r2SCAN+rVV10 predicts that BiAuSe2 (11-2) [C2/m] (remark: perhaps lowered by a distortion) has a γ_surf of 0.34 J/m².

DFT-r2SCAN predicts that La2FeTe4 [P2_1/m] (remark: the magnetic order is undecided) has a maximum local moment m_max of 2.89 μB, a saturation magnetic polarisation J_s of 0.16 T, an abs(P(E_F)) of 19 % and a magnetic energy difference ΔE = E_other − E_FM (lowest-energy other order) of 0.0 meV per magnetic atom.

PBEsol+DMFT at 600 K with a fixed double counting gives Y3Fe4Rh2Ge2Si4 [I4/mmm] (double counting: fixed, bands: pbesol, kelvin: 600) a magnetic-ion character at the poorer band edge in DMFT, set to 0 if gapless or if a wide band determines the gap of 0.00 %.

DFT-r2SCAN predicts that Ce2Al7 [Imma] has a formation energy of -0.35 eV per atom.

r2SCAN+rVV10 gives Fe3VS4 [Cc] a maximum local moment m_max of 3.24 μB and a saturation magnetic polarisation J_s of 0.00 T.

In experiments on Ti6O (P-31m), the volume is 15.43 Å³/atom (diffraction). DFT-r2SCAN predicts that Ti6O [P-31m] has a mean atomic volume of 15.2 Å^3/atom.

In the lab, BeAl2O4 (Pnma) shows a shear modulus of 158.58 GPa (olivine, 298 K, Hill average from single-crystal constants, ultrasonic pulse) and a Young's modulus of 470 GPa (chrysoberyl, single crystal, approximate value). DFT-r2SCAN predicts that beryllium aluminum oxide [Pnma] has a shear modulus of elasticity of 164 GPa and a Young's modulus E of 399 GPa.

r2SCAN+rVV10 gives SnVO3F [Pnma] a crystallographic density D_x of 4.46 g cm⁻³, a ΔE vs. competing phases of 227 meV atom⁻¹ and a cohesive energy of 5.23 eV per atom.

DFT-HSE06 gives Na8CeZr3O12 [C2] a mean atomic volume of 12.9 Å^3/atom.

r2SCAN+rVV10 predicts that Au4Bi2S [Pm] has a formation energy of -0.06 eV per atom.

DFT-HSE06 gives Ba2MnSi2O7Cl [P4bm] a maximum local moment m_max of 3.26 μB, a saturation magnetic polarisation J_s of 0.00 T and a magnetic energy difference ΔE = E_other − E_FM (lowest-energy other order) of -28 meV per magnetic atom.

r2SCAN+rVV10 gives BeNiHfS4 [I4/mcm] a computed E_g^dir of 1.26 eV.

DFT-r2SCAN predicts that black dioptase (copper metasilicate) has a crystallographic density D_x of 2.98 g cm⁻³ and a cohesive energy of 5.49 eV per atom.

When Ge3N4 (P63/m) is measured, the bulk modulus is 218 GPa (β). DFT-r2SCAN predicts that phenacite-type germanium(IV) nitride has a bulk modulus K of 199 GPa.

DFT-r2SCAN gives Sr2YF7 [Cm] a computed E_g^dir of 7.65 eV.

DFT-r2SCAN gives Co3Ge [P6_3/mmc] (remark: the magnetic order is undecided) a maximum local moment m_max of 1.56 μB, a saturation magnetic polarisation J_s of 1.13 T, an abs(P(E_F)) of 52 % and a magnetic energy difference ΔE = E_other − E_FM (lowest-energy other order) of 1 meV per magnetic atom.